Co₂WVSb₂ (space group #115) | r2SCAN | lattice constant a 4.154 Å | lattice constant c 5.846 Å | density 9.815 g/cm³ | mean distance to the nearest neighbour 2.516 Å
Ag₂Sc₃In (space group #123) | PBEsol | volume 20.1 Å³/atom
Cd3Se2Te (space group P3m1) | r2SCAN-L | volume 31.3 Å³/atom
RuCaBa₂S₆ (space group #87) | PBEsol | formation energy -1.25 eV/atom
Pb₄MgSe₂S₃ (space group #44) | r2SCAN | formation energy -0.82 eV/atom
BeK₂Rb₂P₂ (space group #160) | PBEsol | mean electron effective mass 0.29 m_e
CaPdNiP2 (space group I-4m2) | PBEsol | lowest optical phonon at the zone centre (negative if imaginary) 113.3 cm⁻¹
CaRbSb (space group #129) | PBEsol | volume 39.6 Å³/atom
GaZn₂La₃ (space group #123) | rMS-RPBEl (remark: doubtful: it includes the strain energy of another functional's geometry) | formation energy -0.39 eV/atom
Zr3N (space group P6322) | MACE-MPA-0 (machine-learned potential) (remark: without LO-TO splitting) | highest zone-center phonon frequency 458 cm-1
L12 CrNi3 (space group Pm-3m), -2% uniaxial strain along [001] | AM05 | density of states within about 0.2 eV of the Fermi level 1.114 states/eV per atom | mean Fermi velocity 2.083 10⁵ m/s | spin polarisation near the Fermi level 81.96 % | largest spin moment on one atom 2.035 μB | energy relative to the unstrained cell 2.766 meV/atom | uniaxial stress, positive in tension -3.980 GPa
SrLi2S2 (space group P-3m1) | vdW-DF3-opt2 | mean electron effective mass 0.66 m_e
In2GaAl2Sb5 (space group R3m), at 0.5 GPa | r2SCAN+D3(BJ)-ATM | volume 30.9 Å³/atom
Li2CdSnSeSTe2 (space group Cm) | PBEsol | elastic Debye temperature 179.2 K
AgPt3 (space group Pmmm) | LDA | volume 15.0 Å³/atom; vs expt.: AgPt3 (Pm-3m): volume 14.83 Å³/atom (diffraction)
NiRbPF₆ (space group #143) | PBEsol | net magnetic moment 0.22 μB/atom